First-principles data

C2PtU2 (I4/mmm) | MACE-MPA-0 (machine-learned potential) | B0: 162 GPa
Sc4Sb2PSe (P4/mmm), on the lattice of Sc4As2PSe | PET-OMat-S (machine-learned potential) | B0: 116 GPa
Co5Pt2Rh (P3m1) | MACE-MPA-0 (machine-learned potential) | B0: 219 GPa
CdCsLiSe2 (Cm) | PET-MAD-S 1.6 (machine-learned potential) | B0: 22 GPa
O4SrW (I41/amd), with the lattice vectors of BaWO4 | SevenNet-0 (machine-learned potential) | B0: 25 GPa; vs experiment: unstrained O4SrW (scheelite, I41/a): bulk modulus 63 GPa (powder, ADXRD in diamond-anvil cell)
CaGeLi2Se4 (I-42m) | PET-OMat-S (machine-learned potential) | B0: 35 GPa
BaInSiF (P4/nmm) | PET-MAD-S 1.6 (machine-learned potential) | B0: 43 GPa
Ba5Mg (C2/m) | r2SCAN meta-GGA | B0: 9 GPa
HfTaZr (Imma) | PET-MAD-S 1.6 (machine-learned potential) | B0: 99 GPa
PSnTi2 (P63/mmc) | DFT-LDA | B0: 124 GPa
AuGeRhS4 (Imma) | MACE-MPA-0 (machine-learned potential) | B0: 86 GPa
InNiPd4 (Cmmm) | r2SCAN meta-GGA | B0: 166 GPa
Co2PdSi3Ti3 (Cm) | PET-OMat-S (machine-learned potential) | B0: 138 GPa
Au3SSe3V (R3m) | HSE12s | B0: 33 GPa
Cd2Fe3Sn (P4/mmm) | DFT (PBEsol) | B0: 101 GPa
In2La2Lu2O (I4/mmm) | r2SCAN meta-GGA | B0: 63 GPa
S2Se2SnZn3 (Cmm2) | DFT (PBEsol) | B0: 49 GPa
Cs2S4ScY (P-3m1) | HSE06 hybrid DFT | B0: 46 GPa
C6H9AlF3NO (P21/c) | rVV10 | B0: 12 GPa
Mg2Pb4Se5Te (P-3m1) | HSE06 hybrid DFT | B0: 53 GPa
CoRuV6 (Pm-3) | PET-OMat-S (machine-learned potential) | B0: 211 GPa
Pt3Ni3Cd2 (Pmmm) | DFT (PBEsol) | B0: 195 GPa
Cd2Se2TeZn (I-4m2) | r2SCAN meta-GGA | B0: 51 GPa
Hg2Cd3S3Se2 (R3m) | PET-OMat-S (machine-learned potential) | B0: 48 GPa